Calculated properties

W2Mo2SeTe7 in No. 156, +1% strain applied along the [1-100] axis | r²SCANh | theoretical lowest direct bandgap 0.954 eV
Hf2ZnAl in No. 47 | DFT-PBEsol | ΔHf -0.27 eV/atom
germanium monosulfide (GeS) in No. 51 | r²SCAN+rVV10 | volume per atom 26.3 Å3/atom; vs experimental value: GeS (Pnma): volume 20.48 Å³/atom (diffraction)
Rb2SiF6 in Fm-3m | DFT (LDA) | mean clamped-ion dielectric constant 1.970 | long-wavelength index of refraction (isotropic average) 1.404 | ne − no 0.000; vs experimental value: refractive index 1.3534 (at 589 nm)
AuAg2Te2 in C2/m, -1.2% biaxial strain in the (010) plane | DFT-HSE06 | theoretical E_gap 0.00 eV
PdTa2Te5Se in No. 8 | rVV10 | DOS within ~0.2 eV of EF 0.241 states/eV per atom
MgZnO2 in No. 156 | rSCAN | conduction-band effective mass 0.28 m_e
Ru7Mn3 in No. 156 | DFT-r2SCAN | volume per atom 12.7 Å3/atom
C8H7SbO2 in No. 4 | r²SCAN+D3(BJ) | mean radius of the first coordination shell around the antimony site 1.717 Å
NiSb4Te7 in No. 164 | rev-vdW-DF2 | ΔHf -0.08 eV/atom
Sc3GeN in No. 221, external pressure of 12 GPa | PET-OMAD-S (machine-learned potential) | volume per atom 14.6 Å3/atom
C32H22CuN8O4S4 in No. 1, external pressure of 2 GPa | AK13 (remark: doubtful) | hole effective mass mh* harmonically averaged over directions 3.464 m_e
Al2MoC2 in No. 187 | WC (remark: doubtful: it includes the strain energy of another functional's geometry) | ΔHf 0.17 eV/atom
HfOI2 in R3m | HSE06+D3 | volume per atom 24.0 Å3/atom
FePt5Zn4 in No. 123 | rVV10 | lowest optical-branch frequency at the BZ center (negative for an imaginary mode) 37.93 cm^-1
Zr5Zn4Al in No. 123 | PET-MAD-S 1.6 (machine-learned potential) | ΔHf -0.37 eV/atom